PBE gives a neutral C vacancy in Nb4BCP2 (space group P-3m1) (32-atom cell, from the pure elements) (remark: doubtful: it includes the strain energy of another functional's geometry) a ΔE_f of 1.83 eV.
PBE+D3(BJ) predicts that the (111) surface plane of cubic Ag (space group Fm-3m) (thickness t = 9.4 Å) has a work function of 4.48 eV. In experiments on it, the work function is 4.6 eV (fcc, (111) face, 300 K, UPS secondary electron cutoff).
PBE+D3 predicts that the (111) surface of Li2O (space group Fm-3m) (16.0 Å film) (remark: doubtful: it includes the strain energy of another functional's geometry) has a specific surface energy of 1.06 J m-2.
PBEsol predicts that tetragonal LaB12Pb (space group P4/mmm) has a N(E) within ~0.4 eV of E_F of 0.096 states/eV per atom.
LDA gives the (100) surface plane of orthorhombic AgCuAl (space group Imm2) (thickness t = 7.6 Å) (remark: doubtful: it includes the strain energy of another functional's geometry) a specific surface energy of 1.61 J m-2.
PBE gives CdZnSnO4 (space group Pmc21) an E_f of -1.36 eV atom⁻¹.
MACE-MPA-0 (machine-learned potential) gives orthorhombic MgHf2O5 (space group Cmcm) (remark: without LO-TO splitting) a highest phonon wavenumber at q = 0 (without LO–TO splitting) of 682 cm^-1.
r2SCAN gives cubic VCr (space group Pm-3m) a N(E) within ~0.4 eV of E_F of 0.901 states/eV per atom, a ħω_p (directional average) of 7.420 eV and a bulk resistivity × MFP, directional mean of 5.358 10⁻¹⁶ Ω m².
PBE gives orthorhombic RbRu2Ge2 (space group Fddd) a cell parameter a of 6.778 Å, a b of 10.63 Å, a lattice parameter c of 12.37 Å, a D_calc of 6.451 g/cm3, a mean nearest-neighbour distance of 2.616 Å and a minimum interatomic distance of 2.416 Å.
PET-MAD-S 1.6 (machine-learned potential) gives the (110) surface plane of cubic Ni2AgSn (space group Fm-3m) (thickness t = 8.6 Å) a specific surface energy of 1.17 J m-2.
rev-vdW-DF2 predicts that a Bi substitutional on Se (site 1 of 4) in trigonal ordered Hf0.5Zr0.5Se2 (space group P-3m1) (1 out of 24) (remark: doubtful: the moment doesn't fit the electron count, so bands are partly filled on this k-mesh) has a net spin magnetic moment per cell of 0.803 μB and a maximum site-projected spin moment of 0.168 μB.
AM05 gives a Nb substitutional on W in alpha-WO3 (space group P4/ncc) (1 out of 8) an energy of substitution of 0.12 eV.
r2SCAN predicts that a Cd substitutional on Fe in LiNbO3-type InFeO3 (space group R3c) (with 25% cadmium) (remark: not the ground state) has a maximum site-projected spin moment of 4.102 μB.
r2SCAN gives a sheet of Ba3SrF4I4 (remark: doubtful) an ionisation energy of 7.14 eV.
PBE+D3(BJ) gives a sheet of ZrSnSe4 (space group C2/m) (2 layers) a theoretical bandgap of 0.00 eV.
PBEsol gives the (001) surface plane of cubic PdSb2 (space group Pa-3) (thickness t = 13.1 Å) a N(E) within ~0.2 eV of E_F of 0.347 states/eV per atom.